rhombohedral BiScAl₂N₄ (#166) / GGA-PBEsol / volume: 11 Å³/atom
CsCl-type ZrRu / PET-OMAD-S (machine-learned potential) / volume: 17 Å³/atom [lab value: volume = 17.21 Å³/atom (diffraction)]
cubic Sr₄Se₃O (#221) / GGA-PBE / volume: 28 Å³/atom
trigonal SrAlSiH (#156) / DFT-LDA / volume: 18 Å³/atom
cubic CdTe, at 2 gigapascals / GGA-PBE / volume: 35 Å³/atom [lab value: CdTe (F-43m) at ambient pressure: volume = 34.01 Å³/atom (diffraction)]
Ta (Im-3m), +0.75% biaxial strain in the (001) plane / EAM (force field) / volume: 18 Å³/atom [lab value: unstrained Ta (Im-3m): volume = 18.01 Å³/atom (diffraction)]
trigonal H₂CdO₂ (#164), -2.4% isotropic strain within the (0001) plane / PBE+D3(BJ) / volume: 10 Å³/atom [lab value: unstrained H2CdO2 (Cm): volume = 9.85 Å³/atom (diffraction)]
β-cristobalite SiO₂ (#122) / rigid-ion Morse (force field) (remark: doubtful) / volume: 17 Å³/atom [lab value: SiO2 (P3121): volume = 12.56 Å³/atom (diffraction)]
trigonal SrMg₂N₂ (#164) / MS2 / volume: 14 Å³/atom
hexagonal diamond Si (#194) / r²SCAN / volume: 20 Å³/atom [lab value: Si (Fd-3m): volume = 20.02 Å³/atom (298 K, diffraction)]
Sc2InN3 (I4/mmm), +0.75% biaxial strain in the (001) plane / GGA-PBEsol / volume: 12 Å³/atom
rhombohedral ZnGeN₂ (#166), -1.2% isotropic strain within the (0001) plane / PBEsol+D3 / volume: 9 Å³/atom [lab value: unstrained ZnGeN2 (Pna21): volume = 11.40 Å³/atom (diffraction)]
cubic AgZn (#227) / r²SCAN / volume: 16 Å³/atom [lab value: AgZn (Pm-3m): volume = 15.72 Å³/atom (diffraction)]
cubic GaAs / DFT-LDA / volume: 22 Å³/atom [lab value: volume = 22.59 Å³/atom (diffraction)]
marcasite FeS₂, ε_[001] = +3%, uniaxial / PET-OMAD-S+D3(BJ) (machine-learned potential) / volume: 13 Å³/atom [lab value: unstrained FeS2 (Pnnm): volume = 13.61 Å³/atom (diffraction)]
TiF2 (Fm-3m) / r²SCAN / volume: 11 Å³/atom [lab value: volume = 11.42 Å³/atom (diffraction)]
tetragonal RhNiAg₂ (#123) / MACE-MPA-0 (machine-learned potential) / volume: 15 Å³/atom
cubic CuAl₃ (#221) / GGA-PBE / volume: 15 Å³/atom
beta-CsCl / DFT-LDA / volume: 38 Å³/atom [lab value: volume = 43.24 Å³/atom (diffraction)]
rhombohedral Li₃Al₂ (#166) / PET-OMat-S (machine-learned potential) / volume: 16 Å³/atom
cubic MgO (#225) / GGA-PBE / volume: 10 Å³/atom [lab value: volume = 9.34 Å³/atom (296 K, diffraction)]
Al2PSb (P3m1) / PET-OMAD-S (machine-learned potential) / volume: 24 Å³/atom
Heusler HfPd₂Al (#225), at 4 gigapascals / DFT-LDA / volume: 15 Å³/atom
rhombohedral ordered GaP₀.₅As₀.₅ (#166) / PET-OMat-S (machine-learned potential) / volume: 18 Å³/atom
fluorite-type PtGa2 (Fm-3m) / PET-OMAD-S (machine-learned potential) / volume: 17 Å³/atom [lab value: volume = 17.21 Å³/atom (diffraction)]
wurtzite BP, ε_[0001] = +3%, uniaxial / PET-OMat-S (machine-learned potential) / volume: 12 Å³/atom [lab value: unstrained BP (F-43m): volume = 11.77 Å³/atom (diffraction)]
cubic BN (#216), at 5 gigapascals / non-SCC DFTB (tight binding) / volume: 6 Å³/atom [lab value: BN (F-43m) at ambient pressure: volume = 5.91 Å³/atom (diffraction)]
matlockite-type SrFCl (#129) / PET-OMAD-S (machine-learned potential) / volume: 19 Å³/atom [lab value: volume = 19.74 Å³/atom (diffraction)]
antifluorite Na₂O / r²SCAN / volume: 14 Å³/atom [lab value: volume = 14.25 Å³/atom (diffraction)]
Hf2Ge (I4/mcm), +2.4% biaxial strain in the (001) plane / BLYP / volume: 21 Å³/atom
hexagonal close-packed Mg / PET-OMAD-S (machine-learned potential) / volume: 22 Å³/atom [lab value: volume = 23.24 Å³/atom (diffraction)]
trigonal Sc₂GaN₃ (#164) / DFT-LDA / volume: 10 Å³/atom